First-principles data

DFT-PBE gives Cr4 P2 Tb1 (Pnnm) a V/N of 13.6 Å^3/atom.
WC predicts that Cd4 Pb1 Se5 (Imm2) (biaxially strained by -0.75% in the (010) plane) has an electron effective mass m* of 0.66 m₀.
AM05 predicts that Sr2InVO6 (P4/mmm) (remark: doubtful: it includes the strain energy of another functional's geometry) has a formation energy per atom of -2.40 eV atom⁻¹.
PBE+D3(BJ) gives W2S3Te (P3m1) (-2.4% uniaxial strain along [1-100]) a lattice parameter along the a axis of 3.180 Å, a lattice constant c of 12.57 Å, a mass per unit volume of 8.800 g cm⁻³, an average nearest-neighbour interatomic distance of 2.449 Å, a distance from tungsten to the closest atom in its first coordination shell of 2.390 Å and a longest center-to-vertex distance in the W coordination polyhedron of 2.712 Å.
DFT-PBEsol predicts that Ag1 Co3 (Pmmm) (biaxially strained by +1.5% in the (001) plane) has a magnetization M of 1.26 μB per atom.
PET-OMAD-S (machine-learned potential) predicts that Hf1 O9 Sr3 Ti1 Zr1 (Amm2) (biaxially strained by -0.75% in the (100) plane) has a ΔE vs. the undeformed cell of 1.654 meV per atom and a mean in-plane stress σ_∥ (positive = tensile) of -2.680 GPa.
DFT-PBEsol gives γ-TiCu (biaxially strained by +0.5% in the (100) plane) a V/N of 13.9 Å^3/atom. When unstrained TiCu (P4/nmm) is measured, the volume is 14.22 Å³/atom (diffraction).
DFT-PBE gives C2 Hf1 N3 Ti4 (Imm2) (biaxially strained by -2% in the (001) plane) a N(E) within ~0.2 eV of E_F of 0.322 states/eV per atom, a ΔE vs. the undeformed cell of 15.85 meV per atom and a mean in-plane stress σ_∥ (positive = tensile) of -12.47 GPa.